Calculated properties

We ran MS-B86bl on Zr2ScAl9 (P-3m1) and found that its atomic volume is 17.3 Å³/atom. When InRhHf₄ (P4/mmm, no. 123) (-1.2% biaxial strain in the (001) plane) is calculated with PET-OMAD-S (machine-learned potential), the atomic volume is 20.0 Å³/atom. When ZnPt₂Au (I4̄m2, no. 119) is calculated with r²SCAN+D3(BJ), the atomic volume is 15.2 Å³/atom. We ran SevenNet-0 (machine-learned potential) on Sn₃Cd₂O₈ (C2/m, no. 12) (at 3 GPa) and found that its atomic volume is 13.8 Å³/atom. When Mg₂SiGe₂ (Cm, no. 8) is calculated with DFT (PBEsol), the atomic volume is 20.8 Å³/atom. We ran PET-OMat-S (machine-learned potential) on In3BNSb3 (R3m) and found that its atomic volume is 25.5 Å³/atom. When CuSrSF (P4/nmm, no. 129) is calculated with r²SCAN+SOC, the atomic volume is 16.8 Å³/atom. Experiment gives it a volume of 16.94 Å³/atom (diffraction). We ran DFT-LDA on CdNbPt2 (P4/mmm) and found that its atomic volume is 15.9 Å³/atom. We ran PET-OMAD-S (machine-learned potential) on rock-salt YSe (Fm3̄m, no. 225) and found that its atomic volume is 23.0 Å³/atom. In experiments on YSe (Fm-3m), the volume is 23.19 Å³/atom (diffraction). When NbCu₂TlS₄ (Ama2, no. 40) is calculated with HSE06 hybrid DFT, the atomic volume is 25.2 Å³/atom. We ran r2SCAN meta-GGA on Zn₃Mg₂O₅ (I4̄m2, no. 119) (-1% biaxial strain in the (001) plane) and found that its atomic volume is 11.8 Å³/atom. We ran PET-OMat-S+D3(BJ) (machine-learned potential) on La₂RbCsO₄ (P6̄m2, no. 187) and found that its atomic volume is 20.2 Å³/atom. When CuRh₃ (P4/mmm, no. 123) is calculated with r2SCAN meta-GGA, the atomic volume is 13.3 Å³/atom. We ran optB88-vdW on PdFrH (Cmcm, no. 63) and found that its atomic volume is 27.2 Å³/atom. When In₃AuCo (P3m1, no. 156) (at 3 GPa) is calculated with DFT (PBEsol), the atomic volume is 18.7 Å³/atom. When Al2Si2SO5 (Cm) is calculated with DFT (PBEsol), the atomic volume is 11.8 Å³/atom.